monoclinic MgZn5O6 (C2/m, No. 12), (100) face, slab thickness = 6.4 Å
functional: rigid-ion Morse (force field)
surface energy: 1.02 J/m²

hexagonal Sc3Ru2IrAl3 (P-62m, No. 189), (10-10) face, slab thickness = 5.9 Å
functional: N12
work function: 3.37 eV

Ca2AgO6I (R3), neutral Ca vacancy (site 2 of 2), 30-atom cell, from the pure elements
functional: DFT (PBEsol)
formation energy: 8.71 eV

AgScO2 (C2/m)
functional: HISS
onset of strong absorption (10 per μm): 4.917 eV
reflectance at 589 nm: 13.54 %
refractive index at 589 nm: 2.164
extinction coefficient at 589 nm: 0.000
refractive index at 193 nm: 2.146
extinction coefficient at 193 nm: 1.562

Sr2CaAg6 (P6/mmm), (10-10) surface, 7.1 Å film
functional: DFT (PBEsol)
remark: doubtful
work function: 3.44 eV

CsTaP2O8 (C2/m), N substituting for O (site 2 of 3), 1 in 24
functional: DFT (r2SCAN)
lattice constant a: 8.724 Å
lattice constant b: 5.255 Å
lattice constant c: 8.946 Å
mean distance from the doped site to its nearest neighbour: 1.587 Å
change in volume per atom: 0.792 %

trigonal SnGe14C (P3m1, No. 156), neutral interstitial carbon (C_i), 48 atoms per supercell
functional: BEEF-vdW
density of states within about 0.4 eV of the Fermi level: 0.098 states/eV per atom

1T-SiTe2 (P-3m1, No. 164), selenium incorporated on the silicon sublattice (SeSi), Se doping level: 5.56%
functional: r2SCAN+D3(BJ)
remark: doubtful: the k-mesh, or the interpolation on it, may be too coarse
density of states within about 0.4 eV of the Fermi level: 0.352 states/eV per atom

monoclinic RhGaSe3 (P2_1/m, No. 11), sheet, number of layers: 1
functional: r2SCAN+D3(BJ)
formation energy: -0.49 eV per atom

CdI2-type SiS2, tin incorporated on the sulfur sublattice (SnS), 1 out of 48
functional: rVV10
lattice constant a: 3.333 Å
lattice constant c: 5.916 Å
mean distance from the doped site to its 3 nearest neighbours: 2.891 Å
change in volume per atom: 1.673 %

monoclinic TiNi2Te3 (P2_1/m, No. 11), zirconium incorporated on the titanium sublattice (ZrTi), 1 out of 4
functional: rVV10
substitution energy: -0.36 eV

rhombohedral Ta5Mo2 (R-3m, No. 166), (0001) face, slab thickness = 19.5 Å
functional: TM
remark: doubtful: it includes the strain energy of another functional's geometry
surface energy: 3.76 J/m²

Ni2Sn3, (0001) film, approximately 12 Å thick, with Ge on the outermost Sn sites
functional: MGGAC
work function: 4.85 eV

KFeCl3 (C2/m)
functional: hybrid DFT (HSE06)
largest spin moment on one atom: 3.401 μB
lab value: KFeCl3 (Pnma): ordered moment = 4.1 μB (for Fe, 4.2 K, neutron powder diffraction)

TiS2I2, chlorine incorporated on the sulfur sublattice (ClS) (site 1 of 2) in a sheet, 1 out of 12
functional: DFT (r2SCAN)
substitution energy: 0.25 eV

rhombohedral Ru2Ni3Cu2 (R3m, No. 160)
functional: PBEsol+DMFT
theoretical band gap: 0.00 eV

tetragonal Ta3NbCr8 (P-4m2, No. 115)
functional: DFT (r2SCAN)
density of states within about 0.4 eV of the Fermi level: 0.976 states/eV per atom
energy of mixing from TaCr2 and NbCr2 in the Fd-3m structure: -0.255 meV/atom

Rh3NiB2 (C2/m), (100) surface, 10.9 Å film
functional: r2SCAN+rVV10
surface energy: 2.76 J/m²

tetragonal TiMnPd6 (P4/mmm, No. 123), neutral titanium-site vacancy (VTi), 32 atoms per supercell
functional: DFT (r2SCAN)
mean outward shift of the defect site's first shell of neighbours: 0.005 Å
largest shift of a host atom: 0.011 Å

orthorhombic In2SnTeO8 (Cmmm, No. 65), (010) face, slab thickness = 3.5 Å
functional: r2SCAN+D3(BJ)
electron affinity: 5.33 eV

orthorhombic Ta2TiNb3Mo10 (Amm2, No. 38)
functional: r2SCAN+SOC
remark: doubtful: it includes the strain energy of another functional's geometry
energy of mixing from TaNb2Mo5 and TaTi2Mo5 in the I4/mmm structure: -6.029 meV/atom

ferroelectric orthorhombic ZrO2
functional: r2SCAN+D3(BJ)-ATM
formation energy: -3.76 eV per atom
lab value: ZrO2 (phase not stated): formation enthalpy = -1097 kJ/mol (298 K)

tetragonal Cu2HgSiS4 (I-42m, No. 121)
functional: DFT (LDA)
theoretical band gap: 0.34 eV

trigonal Ir7Rh2 (P-31m, No. 162), (0001) face, slab thickness = 13.2 Å
functional: BEEF-vdW
remark: doubtful: it includes the strain energy of another functional's geometry
surface energy: 2.30 J/m²